First-principles data

| Crystal | Space group | Case | Functional | Remark | Result | lab value |
|---|---|---|---|---|---|---|
| intermetallic Sr2PdGa3 | P-6m2 | wavelength: 633, thickness: 10 | DFT-PBEsol | - | smallest principal value of ħω_p 3.79 eV; reflectivity R(λ = 633 nm) 62 %; −ε1/ε2 at 633 nm 0.40; lightness L* 82; CIELAB a* -1; b* 11 | - |
| beta′-AgZn | - | - | DFT-r2SCAN | - | calculated density 9.26 g/cm3; energy relative to competing phases 16 meV/atom; Fermi-level density of states 0.23 per eV per atom | - |
| LiSrCu2P2 | P-3m1 | - | isotropic Eliashberg theory in PBEsol | - | Tc (isotropic Migdal–Eliashberg) 0.0 K | - |
| CsAg3Se2 (cesium silver selenide) | C2/m | - | r2SCAN+rVV10 | - | effective mass of electrons 0.21 m₀ | - |
| silver antimony selenide (AgSbSe2) | Fd-3m | - | r2SCAN+rVV10 | - | calculated band gap 0.27 eV | AgSbSe2 (Fm-3m): band gap 0.58 eV (298 K) |
| ScPtP (scandium platinum phosphide) | Pnma | - | r2SCAN+rVV10 | - | −ε1/ε2 at 1550 nm 0.00; reflectivity R(λ = 1550 nm) 47 %; reflectance contrast between polarisations at 1550 nm 6 points | - |
| beta-SnSe | Cmcm | - | r2SCAN+rVV10 | - | cell volume per atom 26.4 Å³/atom | SnSe (Fm-3m): volume 27.27 Å³/atom (diffraction) |
| Cu3FeS8 (copper iron sulfide) | R-3 | - | DFT-r2SCAN | - | width of the energy window where the principal components of Re ε differ in sign 0.00 eV; chroma 7; lightness L* 59; CIELAB a* 6; b* -4; smallest principal value of ħω_p 3.23 eV | - |
| Zr2CI2 | P-3m1 | - | r2SCAN+rVV10 | - | cell volume per atom 22.9 Å³/atom | - |
| intermetallic RuIr | P-6m2 | - | DFT-PBEsol | - | intrinsic resistivity at 300 K 8.0 μΩ·cm | - |
| K2SnI4 | C2/m | - | r2SCAN+rVV10 | - | formation energy per atom -1.16 eV/atom | - |
| intermetallic Mg3Au2Sn3 | Imm2 | - | DFT-r2SCAN | - | formation energy per atom -0.30 eV/atom | - |
| intermetallic Hf2V3Os | R-3m | - | DFT (LDA) | - | TDDFT reflectance at 58.4 nm 15.7 %; TDDFT reflectance at 30.4 nm 1.83 %; TDDFT absorption depth at 58.4 nm 11.8 nm; TDDFT absorption depth at 30.4 nm 9.2 nm | - |
| Hg2P2O7·2H2O | P-1 | - | DFT-r2SCAN | - | r2SCAN electronic dielectric constant 3.20 | - |
| Ca2ReH6 (calcium rhenium hydride) | Fm-3m | - | DFT-r2SCAN | - | calculated density 4.61 g/cm3; energy relative to competing phases 11 meV/atom; E_coh 3.33 eV/atom; Fermi-level density of states 0.62 per eV per atom | - |
| Be2Zn2P3 (beryllium zinc phosphide) | I-4m2 | - | DFT-r2SCAN | - | formation energy per atom -0.23 eV/atom | - |
| K2Pb2O3 (potassium lead oxide) | R32 | - | a calculation of effective masses (r2SCAN on HSE06's structure, without spin-orbit coupling) | - | average hole effective mass (r2SCAN) 0.47 m₀; m*_DOS,e 0.81 m₀; electron effective mass in the lightest direction 0.51 m₀; heaviest principal electron mass 0.75 m₀; energy of the next band above the CBM at the same k-point, relative to the CBM 0.33 eV; valence-band DOS effective mass 0.47 m₀ | - |
| Heusler Pd2HfAl | - | - | DFT-r2SCAN | - | formation energy per atom -0.84 eV/atom | - |
| intermetallic LiPdSn4 | I4/mcm | - | DFT-r2SCAN | - | net spin moment 0.00 μ_B/atom | - |
| Cd5O4(OH)2 | P-3m1 | - | r2SCAN+D4 | - | net spin moment 0.00 μ_B/atom | - |
| LuAuO2 | R-3m | gap: HSE06, wavelength: 589, thickness: 500 | r2SCAN+rVV10 with independent particles and HSE06's gap, where absorption reaches 1 per μm | - | threshold energy hν for an absorption coefficient of 1 per micron 3.47 eV | - |
| KLaSiS4 | P21 | - | DFT-r2SCAN | without LO-TO splitting | highest-frequency Γ mode without LO–TO splitting 559 1/cm | - |
| Ba2CuAsF2 | R3m | - | DFT-r2SCAN | - | calculated density 5.55 g/cm3; energy relative to competing phases 54 meV/atom; E_coh 4.59 eV/atom | - |
| Li2CdZnP2 | R3m | - | at 0 K, r2SCAN | - | largest linear electro-optic coefficient at constant strain 6.27 pm/V; maximum n³r (clamped) 168.7 pm/V; maximum clamped electro-optic figure of merit n³r/ε (ε along the field) 10.63 pm/V | - |
| GaAlBiSb (gallium aluminum bismuth antimonide) | R3m | temperature: 300, grain: 50 | Boltzmann equation in PET-OMAD (on a structure that the potential relaxed and DFT didn't) | - | phonon mean free path at 50% cumulative lattice thermal conductivity at 300 K (BTE, machine-learning potential) 127.1 nm; mean LTC in 50 nm grains at 300 K from Boltzmann transport calculations using a machine-learned force field 3.9 W m-1 K-1 | - |
| SmBi(AsO4)2 | I-4 | - | DFT-r2SCAN | without LO-TO splitting | highest-frequency Γ mode without LO–TO splitting 821 1/cm | - |
| KTlTe3 (potassium thallium telluride) | Imm2 | - | DFT-r2SCAN | - | calculated density 5.76 g/cm3; energy relative to competing phases 7 meV/atom; E_coh 2.49 eV/atom | - |
| Ti2CN | I41/amd | - | DFT-r2SCAN | - | formation energy per atom -1.51 eV/atom | - |
| Cs3SbO3 | P213 | - | DFT-r2SCAN | - | hole effective mass in the heaviest direction 4.45 m₀; energy separation between the highest and second-highest valence bands at the VBM k-point 0.00 eV; smallest vertical gap to the next band up among states near the conduction band edge 0.00 eV; minimum splitting between the top two valence bands near the VBM 0.00 eV; magnitude of the exchange splitting of the conduction band edge 0.00 eV; absolute VBM offset between spin channels 0.00 eV | - |
| RbNaMg2H6 (rubidium sodium magnesium hydride) | Fm-3m | - | DFT-r2SCAN | - | cell volume per atom 12.6 Å³/atom | - |
| erbium tantalate (ErTaO4) | P2/c | - | r2SCAN, of the electrons alone, at long wavelengths | - | real part of the refractive index 2.080; birefringence 0.082 | - |
| Cs2BiBr5 (cesium bismuth bromide) | Pnma | - | r2SCAN+rVV10 | - | calculated density 4.91 g/cm3; energy relative to competing phases 25 meV/atom; E_coh 2.93 eV/atom | - |